DFT results

| compound | space group | system | method | remark | result | experiment |
|---|---|---|---|---|---|---|
| Ca2Zn4AlGe3 | P-4m2, tetragonal | neutral Al self-interstitial (Al_i), 40-atom cell, from the pure elements | BEEF-vdW | doubtful: it includes the strain energy of another functional's geometry | formation energy 3.10 eV | - |
| YSc7 | Fm-3m, cubic | neutral Y vacancy (V_Y), 32-atom cell | OFR2 | - | density of states within about 0.4 eV of the Fermi level 1.937 states/eV per atom | - |
| Ni2Cu2Al3 | R3m, rhombohedral | Pd dopant on a Ni site (Pd_Ni) (site 2 of 2), 12.5% Pd | OFR2 | - | density of states within about 0.4 eV of the Fermi level 0.528 states/eV per atom | - |
| HfZrSn2S8 | I-4m2, tetragonal | (100) surface plane, 12.5 Å film | DFT-LDA | - | electron affinity 5.59 eV | - |
| LiCaSn | P-6m2, hexagonal | - | r2SCAN meta-GGA | - | lattice constant a 4.899 Å; lattice constant c 10.83 Å; density 3.667 g/cm³; mean distance to the nearest neighbour 2.978 Å; shortest distance between two atoms 2.828 Å | - |
| SrAgO2 | P4/mmm, tetragonal | N dopant on an O site (N_O), 1 in 16 | r2SCAN meta-GGA | - | substitution energy 4.71 eV | - |
| rutile tin dioxide | P4_2/mnm, tetragonal | Li dopant on a Sn site (Li_Sn), 1 in 8 | HSE06 hybrid DFT | - | calculated gap between filled and empty levels 0.413 eV | - |
| TiMnSb | P4/nmm, tetragonal | - | BLYP | - | density of states within about 0.2 eV of the Fermi level 0.552 states/eV per atom | - |
| CdZnTe2 | Pmc2_1, orthorhombic | (110) surface plane, 7.7 Å film | DFT-LDA | doubtful: it includes the strain energy of another functional's geometry | surface energy 0.39 J/m2 | - |
| thallium oxychloride (TlOCl) | - | two-dimensional (2D) nanosheet | HSEsol | - | calculated widest gap near the Fermi level 2.197 eV; calculated gap between filled and empty levels 2.197 eV | - |
| NaLiBe2P2 | P-3m1, trigonal | neutral Na vacancy (V_Na), 54-atom cell | SCAN | - | calculated widest gap near the Fermi level 1.952 eV; calculated gap between filled and empty levels 0.000 eV | - |
| AlInB4SbAs5 | Cm, monoclinic | - | PET-OMAD-S (machine-learned potential) | - | transverse speed of sound in a polycrystal 3.197 km/s; elastic Debye temperature 405.8 K | - |
| W3MoS4Te4 | Cm | sheet, 2 layers | HISS | - | calculated smallest direct gap 1.783 eV | - |
| BaZnOS | Pca21 | (100) surface, 9.4 Å film | DFT (PBEsol) | - | ionization energy 4.39 eV | - |
| calcium pyrovanadate (Ca2V2O7) | C2/m, monoclinic | (110) surface plane, 5.6 Å film | r2SCAN meta-GGA | - | calculated band gap 3.58 eV | bulk Ca2V2O7 (P-1): band gap = 2.67 eV (powder, UV-visible absorption edge) |
| Sc4InBiN2 | P-6m2 | - | DFT (PBEsol) | - | formation energy -1.29 eV/atom | - |